First-principles data

Formula  Symmetry  Functional  Remark  Volume [Å³/atom]  lab value
CrSiTe3  R-3  PBE+D3(BJ)  -  26.2  -
Ni2PtFe3  C2/m  PBE  -  12.3  -
Pb2SSe  P4/nmm  PBEsol  -  27.1  -
WSiGe  Pmmn  PBE  -  14.5  -
ZnSn2O5  Cmcm  PBEsol  -  13.2  -
NbWS3Te  Pmm2  PBE+D3(BJ)  -  19.6  -
In3Al2P5  Imm2  PET-MAD-S 1.6 (machine-learned potential)  -  23.5  -
SnGeSi14  R3  PBEsol  -  18.8  -
Bi2O2BrCl  Imma  MACE-MPA-0+D3(BJ) (machine-learned potential)  -  19.8  -
HfScZr2Cu4Si8  I4mm  PBE  -  15.5  -
In2TeSe  Pmn21  MACE-MPA-0+D3(BJ) (machine-learned potential)  -  32.5  -
BiAsF10  P4/m  PBE+D3  -  15.2  -
Mg6Sb2PAs  C2/m  PBEsol  -  25.2  -
In3Al2AsSb4  Imm2  PBEsol  -  30.9  -
TaNbBr5Cl3  P1  PBE+D3(BJ)  -  27.4  -
LaTh3Zn2  Fmm2  r2SCAN  -  27.2  -
Cd2Zn2Te3Se  R3m  LDA  -  29.2  -
Hg4Cd4Se4TeS3  Imm2  PBE  -  29.6  -
Sr3As4  Fdd2  PBEsol  -  27.7  volume 28.30 Å³/atom (diffraction)
Hf2VSe6  C2/m  PBE+D3(BJ)  -  22.4  -
LaAlTa2O8  Cm  vdW-DF-C09  -  14.2  -
RuNi  P4/mmm  PBEsol  -  11.9  -
In3GaSe3Te  P3m1  MACE-MPA-0+D3(BJ) (machine-learned potential)  -  29.8  -
Hf2O2STe  P2_1  MACE-MPA-0 (machine-learned potential)  -  16.8  -
Na3In  I4/mmm  MACE-MPA-0 (machine-learned potential)  doubtful: it relaxed to a cell whose proportions differ from the given one's by over 8%  30.1  -
Ge3Si3N8  Pm  PBEsol  -  11.4  -
LaScYSbO6  R3  LDA  -  14.1  -
TiN  -  PBE  -  9.6  volume 9.49 Å³/atom (diffraction)
Y2ScAl3N6  C2/m  PBE  -  11.1  -
Zn3S2Se  Imm2  PET-MAD-S 1.6+D3(BJ) (machine-learned potential)  -  20.3  -
SnGeO4  P-42_1m  CHGNet 0.3.0 (machine-learned potential)  -  11.2  -
Cd2ZnTe3  Cc  Stillinger-Weber (force field)  -  32.0  -